Calculated properties

Task: estimate the PET-OMAD-S (machine-learned potential) result for BeCdZnTe3 [P3m1] (remark: without LO-TO splitting).
Answer: highest Γ-point phonon frequency 467 1/cm

Task: estimate the DFT-PBEsol result for MoRu2Al [Fm-3m] (remark: without LO-TO splitting).
Answer: highest Γ-point phonon frequency 319 1/cm

Task: estimate the DFT (LDA) result for cubic AlP (-0.8% biaxial strain in the (110) plane) (remark: without LO-TO splitting).
Answer: highest Γ-point phonon frequency 452 1/cm
When unstrained AlP (F-43m) is measured, the zone-centre TO phonon is 54.6 meV (300 K).

Q: What does DFT-PBEsol give for ScCuS2 [P3m1] (remark: without LO-TO splitting)?
A: The highest Γ-point phonon frequency is 371 1/cm.

Q: What does DFT-PBE give for hcp Re [P63/mmc] (at 4 GPa) (remark: without LO-TO splitting)?
A: The highest Γ-point phonon frequency is 114 1/cm.

Task: estimate the DFT-PBEsol result for BAlN2 [R-3m] (remark: without LO-TO splitting).
Answer: highest Γ-point phonon frequency 854 1/cm

Task: estimate the DFT-PBEsol result for MgBeSe2 [P3m1] (remark: without LO-TO splitting).
Answer: highest Γ-point phonon frequency 508 1/cm

Q: What does PET-OMAD-S (machine-learned potential) give for HfIr3 [Pm-3m] (remark: without LO-TO splitting)?
A: The highest Γ-point phonon frequency is 177 1/cm.

Q: What does DFT (LDA) give for NaYS2 [R-3m] (on the lattice of NaInS2) (remark: without LO-TO splitting)?
A: The highest Γ-point phonon frequency is 300 1/cm.
Measurements on unstrained NaYS2 (R-3m) find a highest zone-centre phonon of 279 cm⁻¹ (powder, Raman).

Q: What does DFT-r2SCAN give for SiTaC2 [R-3m] (remark: without LO-TO splitting)?
A: The highest Γ-point phonon frequency is 751 1/cm.

Task: estimate the DFT-PBEsol result for rock-salt LiBr (at 5 GPa) (remark: without LO-TO splitting).
Answer: highest Γ-point phonon frequency 260 1/cm
Measurements on LiBr (Fm-3m) find a highest zone-centre phonon of 171 cm⁻¹ (film, 295 K, far-infrared transmission minimum).

Task: estimate the DFT-r2SCAN result for WMoC [I41md] (remark: without LO-TO splitting).
Answer: highest Γ-point phonon frequency 727 1/cm